According to vdW-DF, HfCoNiSi3 (R3m) (+1.5% biaxial strain in the (0001) plane, other dimensions held) has an electronic density of states near the Fermi level (within about 0.2 eV) of 0.358 states/eV per atom. According to DFT-r2SCAN, ScNi4Zn (F-43m) (+1.5% biaxial strain in the (001) plane, other dimensions held) has a mean nearest-neighbor separation of 2.502 Å, a smallest first-neighbour distance of zinc of 2.775 Å and a first-shell Zn bond distance (max.) of 2.924 Å. At the HSE06+D3 level, C4H6N2S2Sn (Pmmn) shows an a of 7.816 Å, a lattice constant b of 9.636 Å, a cell length c of 5.646 Å, a D_calc of 2.069 g/cm3, a mean nearest-neighbor separation of 1.247 Å and a smallest first-neighbour distance of sulfur of 1.594 Å. In experiments on it, a = 7.769, b = 9.654, c = 5.569 Å (174 K, diffraction, on the paper's own axes). According to SCAN+rVV10, FeRhAl2 (P4/mmm) has an electronic density of states near the Fermi level (within about 0.2 eV) of 0.225 states/eV per atom, a Fermi velocity averaged over the Fermi surface of 6.053 10⁵ m/s, a DOS spin polarization near EF of 36.57 % and a max. atomic spin moment ms of 1.342 μ_B. According to r²SCAN+D3(BJ), W3NbS6Te2 (Imm2) has a V/N of 20.2 Å³ per atom. At the WC level, Co2Al3 (P-3m1) shows an electronic density of states near the Fermi level (within about 0.2 eV) of 0.784 states/eV per atom. At the DFT-HSE06 level, LaScO3 (P3m1) (on the lattice of LaYO3) shows a calculated smallest valence-to-conduction band gap at the same k-point of 5.136 eV. As measured, unstrained LaScO3 (Pnma) has a band gap of 6.0 eV (onset of optical conductivity). According to MACE-MPA-0 (machine-learned potential), Ti2TaMn3 (P4/mmm) (remark: without LO-TO splitting) has a highest phonon wavenumber at q = 0 (without LO–TO splitting) of 284 cm^-1. At the vdW-DF2 level, Ga2SnTe (I-42d) (+1.5% uniaxial strain along [100]) shows a total energy per atom referenced to zero strain of 0.682 meV/atom and a uniaxial stress (+ tensile, − compressive) of 0.441 GPa. At the DFT-PBEsol level, an atomically thin sheet of CrOCl (+0.5% uniaxial strain in its plane, at right angles to a shortest lattice vector) shows an ionization potential of 5.58 eV. According to DFT-r2SCAN, V2Rh3 (Immm) has an electronic density of states near the Fermi level (within about 0.2 eV) of 0.983 states/eV per atom. At the DFT-PBEsol level, NbRu5CoAl5 (I-4m2) shows an elastic stiffness coefficient c33 of 365.6 GPa, an elastic stiffness coefficient c44 of 115.0 GPa, an isotropic Poisson ratio (VRH) of 0.281, a speed of sound (longitudinal, polycrystalline) of 6.730 km s⁻¹, a polycrystalline transverse sound velocity of 3.714 km s⁻¹ and a Debye temperature from elastic constants of 520.0 K. At the N12 level, Hf3VNi4 (P4/mmm) (remark: doubtful) shows a magnetocrystalline anisotropy energy (positive for an easy axis) of 0.015 meV/atom. At the DFT-r2SCAN level, TiWAlC (P-6m2) (-0.5% uniaxial strain along [1-100]) shows a V/N of 13.3 Å³ per atom. According to DFT (LDA), C8H6N2O2Se4 (P-1) (+1.6% biaxial strain in the (100) plane, other dimensions held) has an orientationally averaged effective hole mass (harmonic average) of 0.507 m₀. According to rVV10, C9H5N (P-1) (at 1.5 GPa) (remark: without LO-TO splitting) has a highest phonon wavenumber at q = 0 (without LO–TO splitting) of 3143 cm^-1.